At the PBEsol level, D023 ZrAl3(100) surface (space group I4/mmm) (thickness t = 4.0 Å) shows a DOS near E_F (about ±0.2 eV) of 0.684 states/eV per atom.
According to rev-vdW-DF2, a two-dimensional crystal of TiSnS4 (space group C2/m) (1-layer) (remark: doubtful: it includes the strain energy of another functional's geometry) has an E_f of -0.84 eV per atom.
According to PBE, the (010) surface of β-FeB (space group Pnma) (5.9 Å film) has an avg. NN distance r_NN of 1.920 angstrom, a height difference between the highest and lowest nuclei in the film of 4.351 angstrom and a shortest interatomic contact of 1.760 angstrom.
According to PBE, MgCdZn2S4(11-20) surface (space group P3m1) (thickness t = 7.9 Å) has an avg. NN distance r_NN of 2.344 angstrom, a height difference between the highest and lowest nuclei in the film of 6.599 angstrom and a shortest interatomic contact of 2.266 angstrom.
At the PBE level, the (11-20) surface of MnZn4Se5 (space group R3m) (4.1 Å film) shows a γ_surf of 0.25 J m-2.
At the r2SCAN level, HfSn3S8 (space group R-3m) shows a lattice parameter along the a axis of 7.381 angstrom and a unit-cell parameter c of 17.99 angstrom.
According to PBE, Ba2TiSnO6 (space group Fm-3m) has a calculated largest E_g near the Fermi energy of 3.087 eV and a calculated ε(lowest unoccupied) − ε(highest occupied) of 3.087 eV.
At the HSE06 level, a two-dimensional crystal of α-TiCl3 (1-layer) shows a largest on-site spin moment of 0.918 Bohr magnetons.
According to r2SCAN, a two-dimensional crystal of ordered InSe0.5S0.5 (space group P-3m1) (3L) has a calculated direct gap E_g,dir of 1.416 eV.
According to r2SCAN+rVV10, Se substituting for Te (next to 3 Bi) in GeBiSbTe4 (space group R3m) (1 in 16) has a lattice parameter along the a axis of 4.282 angstrom, an average bond length at the dopant site (3 nearest neighbors) of 2.870 angstrom and a volume change per atom of -0.980 %.
At the PET-MAD-S 1.6 (machine-learned potential) level, the (100) surface of GaAl4Sb5 (space group Imm2) (4.4 Å film) shows a γ_surf of 0.54 J m-2.
At the LDA level, rocksalt VO shows a volume per atom of 8.6 Å3/atom. Experimentally, it has a volume of 8.74 Å³/atom (diffraction).
At the LDA level, tetragonal PtO(101) surface (thickness t = 10.7 Å) shows a workfunction of 6.00 eV.
According to r2SCAN, neutral Se_i in Al2Se3 (space group R3) (30-atom host supercell) has a calculated largest E_g near the Fermi energy of 0.898 eV and a calculated ε(lowest unoccupied) − ε(highest occupied) of 0.898 eV. Measurements on undoped Al2Se3 (α) find a band gap of 3.1 eV.
At the LDA level, the (11-20) surface of R8 Si (space group R-3) (7.1 Å film, hydrogen-capped) shows a conduction band minimum below the vacuum level of 3.65 eV.
At the LDA level, CoNi2Si3Ge3 (space group Imm2) (remark: doubtful: it includes the strain energy of another functional's geometry) shows an E_f of -0.34 eV per atom.
According to PET-OMat-S (machine-learned potential), Rb2CaSnCl5Br (space group Amm2) has a maximum zone-centre vibrational frequency of the computational cell of 235.7 cm-1.
According to PBEsol, the (100) surface of ZrSiSe (space group P4/nmm) (7.2 Å film) has an ionization potential of 4.70 eV.
According to PBE, Y_Sr in SrAl4 (space group I4/mmm) (1 out of 5) has a substitution energy E_sub of 0.17 eV.
According to PBEsol, neutral V_S (site 3 of 3) in 6H-ZnS (36-atom supercell, Zn-rich conditions) has a defect formation energy of 2.09 eV.
At the r2SCAN+rVV10 level, ordered RuCl1.5Br1.5 (space group Amm2) shows a DOS near E_F (about ±0.4 eV) of 0.581 states/eV per atom.
According to PBEsol, Ni_Co in FeSi-type CoSi (1 out of 16) (remark: doubtful: it includes the strain energy of another functional's geometry) has a substitution energy E_sub of 0.18 eV.
At the PBEsol level, neutral V_Mg in ordered Mg0.75Zn0.25O (space group Pm-3m) (32-atom host supercell) (remark: doubtful: the moment doesn't fit the electron count, so bands are partly filled on this k-mesh) shows a calculated largest E_g near the Fermi energy of 2.282 eV and a calculated ε(lowest unoccupied) − ε(highest occupied) of 0.000 eV.
According to PBEsol, TiCuSb(10-10) surface (space group P63/mmc) (thickness t = 7.8 Å) has a γ_surf of 1.10 J m-2.
According to PBE+D3(BJ), SnCuO2 (space group P4mm) has a lattice parameter along the a axis of 3.827 angstrom, a unit-cell parameter c of 4.270 angstrom, a density of 5.691 g/cm3, an avg. NN distance r_NN of 2.024 angstrom and an average spacing between adjacent layers of 4.270 angstrom.
According to PBEsol, a neutral Au interstitial in Au (space group Fm-3m) (27-atom cell) has a maximum atomic displacement in the host lattice of 0.407 angstrom.
According to WC, the (11-20) surface of PbCdSeTe (space group R3m) (6.5 Å film) has a conduction band minimum below the vacuum level of 3.41 eV.
According to PBEsol, neutral V_Zn (5-fold site) in ThZn4 (space group I4/mmm) (25-atom supercell at -1.5% (001) epitaxial strain) has a DOS near E_F (about ±0.4 eV) of 0.670 states/eV per atom.
At the EAM (force field) level, Fe2CoNi (space group P4/mmm) (remark: doubtful: it relaxed to a cell whose proportions differ from the given one's by over 8%) shows a volume per atom of 11.5 Å3/atom.
According to PBEsol, the (110) surface of ZrTaSi4 (space group F222) (4.3 Å film) has a calculated E_g of 0.00 eV.
At the PET-OMat-S (machine-learned potential) level, RhCo2 (space group P-3m1) shows a Hill-averaged shear modulus G_H of 104.6 GPa, an isotropic Young's modulus in the Voigt–Reuss–Hill (VRH) scheme of 264.8 GPa, a C11 of 359.9 GPa, a C12 of 114.1 GPa, a C13 of 92.84 GPa and a C33 of 374.5 GPa.
At the SevenNet-0 (machine-learned potential) level, W2MoSi6 (space group C222) shows a volume per atom of 13.6 Å3/atom.